| crystal | symmetry | case | method | remark | result | experiment |
|---|---|---|---|---|---|---|
| TaAu | P4/mmm | 3 + 3 superlattice | DFT-PBEsol | - | density of electronic states g(E) within roughly 0.4 eV on either side of the Fermi level 0.572 states/eV per atom; intraband plasma frequency ω_p (isotropic average) 3.915 eV; ω_p (basal plane) 4.146 eV; ω_p ∥ c 3.407 eV; mean ρ_0 × λ over crystal directions 16.26 10⁻¹⁶ Ω m²; basal-plane ρλ 14.24 10⁻¹⁶ Ω m² | - |
| Ru2NiAl3 | Cmmm | - | WC | - | density of electronic states g(E) within roughly 0.2 eV on either side of the Fermi level 0.259 states/eV per atom | - |
| In2Ga2Sb3As | P3m1 | +1.5% biaxial strain in the (0001) plane | PET-MAD-S 1.6 (machine-learned potential) | without LO-TO splitting | maximum zone-center phonon frequency (no LO-TO splitting) 219 cm-1 | - |
| Y2ZrN3 | C2/m | - | DFT-r2SCAN | - | mean atomic volume 13.6 Å^3/atom | - |
| antiperovskite Sr3SnO | Pm-3m | -0.8% uniaxial strain along [001] | MACE-MPA-0+D3(BJ) (machine-learned potential) | - | lowest ω_opt(Γ) (< 0 if imaginary) 78.09 cm-1 | - |
| MoCo2B2 | I4/mmm | - | r2SCAN+rVV10 | - | mean atomic volume 9.1 Å^3/atom | - |
| TaCo2Ga | I4/mmm | - | DFT-HSE06 | - | density of electronic states g(E) within roughly 0.4 eV on either side of the Fermi level 0.251 states/eV per atom; spin polarisation near the Fermi level 7.74 %; highest spin moment of any atom 1.357 μB | - |
| KRb2BiF6 | R3 | - | DFT (LDA) | - | mean atomic volume 19.8 Å^3/atom | KRb2BiF6 (Fm-3m): volume 20.56 Å³/atom (diffraction) |